GGA-PBEsol gives NbFeB (space group P-62m) a mean atomic volume of 11 Å³ per atom. Experimentally, it has a volume of 11.22 Å³/atom (diffraction).
GGA-PBEsol predicts that ZrSiO4 (space group P21/c, #14) has an electron effective mass m* of 0.98 m_0.
CHGNet 0.3.0 (machine-learned potential) gives cubic AlAs (-1% biaxial strain in the (001) plane) an E(ε) − E(0) of 0.299 meV/atom and a mean in-plane stress σ∥ (positive = tensile) of -0.210 GPa.
GGA-PBE gives GeSi5 (space group I-4m2, #119) a mean atomic volume of 21 Å³ per atom.
RPBE gives a sheet of CaPb3I8 an E_vac − E_VBM of 6.6 eV.
GGA-PBEsol predicts that Sc2GaN3 (space group P-3m1, #164) (-2.4% uniaxial strain along [11-20], other dimensions held) has an E(ε) − E(0) of 8.727 meV/atom and a uniaxial stress (tension positive) of -10.97 GPa.
GGA-PBEsol gives BaFe2TiO6 (space group P4/mmm) (remark: doubtful) a net magnetization of 0.5 μB per atom.
HSE06@PBE gives KI (space group P63/mmc, #194) (at 2 GPa) a computed band gap Eg of 4.9 eV. When KI (rocksalt, Fm-3m) at ambient pressure is measured, the band gap is 6.0 eV.
PBE+D3(BJ) gives In2Ga2AlSb5 (space group Imm2, #44) an E_form of -0.1 eV/atom.
r2SCAN+D4 predicts that Ag2In2SSe3 (space group C2) has a computed band gap Eg of 0.5 eV.
PBE0@PBE gives Cs2SnGeBr6 (space group P4/m, #83) (on the lattice of Cs2SnGeI6) a computed minimum direct band gap of 2.339 eV. When unstrained Cs2SnGeBr6 (alloy, Pm-3m) is measured, the band gap is 1.9 eV (diffuse reflectance).
r2SCAN+rVV10 predicts that Cu2NF (space group P-4m2) (at 15 GPa) has a mean atomic volume of 10 Å³ per atom.
PET-OMat-S (machine-learned potential) gives K2Hg3Si2S8 (space group C2, #5) (remark: without LO-TO splitting) a top zone-centre optical mode of 524 cm^-1.
PBE+U predicts that Rb3Mn2O2F7 (space group C2/c, #15) has a unit-cell parameter a of 6.120 Å, a b of 10.46 Å, a unit cell dimension c of 15.06 Å and an angle between the a and c axes of the conventional cell of 91.80 °.
GFN1-xTB (tight binding) predicts that GeSi3 (space group P-4m2) (+1.2% biaxial strain in the (100) plane) has a mean atomic volume of 23 Å³ per atom.
r²SCAN predicts that Cu3AsSe4 (space group I-42m) (+1.5% uniaxial strain along [100]) has a computed band gap Eg of 0.0 eV. Measurements on unstrained Cu3AsSe4 (I-42m) find a band gap of 0.88 eV (298 K).